First-principles data

When Ga$_5$NiLu (P4/mmm, No. 123) is calculated with r2SCAN, the bulk modulus K is 94 GPa.
We ran HSE06 on Y6Ga2N (Fm-3m) and found that its bulk modulus K is 65 GPa.
We ran MACE-MPA-0 (machine-learned potential) on CuSc$_2$O$_4$ (I4/mmm, No. 139) and found that its bulk modulus K is 144 GPa.
We ran r2SCAN on TaBaNO$_2$ (P4/mmm, No. 123) and found that its bulk modulus K is 205 GPa.
We ran MACE-MPA-0 (machine-learned potential) on Mg4Sn2STe5 (P3m1) and found that its bulk modulus K is 42 GPa.
When CuAu$_2$Y$_3$Mg$_3$ (P$\bar{6}$2m, No. 189) is calculated with PET-OMat-S (machine-learned potential), the bulk modulus K is 63 GPa.
When Bi2S3O10 (C2/c) is calculated with MACE-MPA-0 (machine-learned potential), the bulk modulus K is 33 GPa.
When Ga$_4$InAlPd$_2$La$_2$ (Pmm2, No. 25) is calculated with PBEsol, the bulk modulus K is 89 GPa.
When rhombohedral perovskite lanthanum aluminium oxide is calculated with HSE06 (remark: doubtful: the cell is unstable against strain in DFT), the bulk modulus K is 198 GPa. Experiment gives it a bulk modulus of 177 GPa (rhombohedral perovskite, XRD).
When B$_2$PSb (R3m, No. 160) is calculated with PET-OMAD-S (machine-learned potential), the bulk modulus K is 128 GPa.
When Ga7AlSe8 (P3m1) is calculated with rVV10, the bulk modulus K is 31 GPa.
We ran PBEsol on In$_2$Zn$_2$N$_2$SO (Pm, No. 6) and found that its bulk modulus K is 109 GPa.
When PuAs (Fm-3m) is calculated with PBEsol, the bulk modulus K is 86 GPa. As measured, it has a bulk modulus of 69 GPa.
We ran PET-OMat-S (machine-learned potential) on PtPdFeMg (Pmma, No. 51) (ordered, space group Pmma, 75% unlike pairs) and found that its bulk modulus K is 140 GPa.
When WTi3S4Se4 (R3m) is calculated with SevenNet-l3i5 (machine-learned potential), the bulk modulus K is 40 GPa.
We ran PBEsol on Ta3Co4Ge4 (Immm) and found that its bulk modulus K is 222 GPa.
When NiRh$_6$Co (I4/mmm, No. 139) is calculated with PBEsol, the bulk modulus K is 269 GPa.
When Rh$_5$RuTi$_2$ (I4/mmm, No. 139) is calculated with PET-OMAD-S (machine-learned potential), the bulk modulus K is 238 GPa.
When InAlAu$_2$Ti$_2$ (P$\bar{4}$m2, No. 115) is calculated with r2SCAN, the bulk modulus K is 124 GPa.
We ran MACE-MPA-0 (machine-learned potential) on CoIr$_2$Nb (Amm2, No. 38) and found that its bulk modulus K is 295 GPa.
We ran PBEsol on Nb7Ru (I4/mmm) and found that its bulk modulus K is 203 GPa.
We ran PET-OMat-S (machine-learned potential) on TiCaCl$_6$ (R$\bar{3}$, No. 148) and found that its bulk modulus K is 13 GPa.
We ran LDA on MnLi$_2$Cl$_4$ (I$\bar{4}$2m, No. 121) and found that its bulk modulus K is 18 GPa.
We ran MACE-MPA-0 (machine-learned potential) on InB$_4$NP$_4$ (R3m, No. 160) and found that its bulk modulus K is 71 GPa.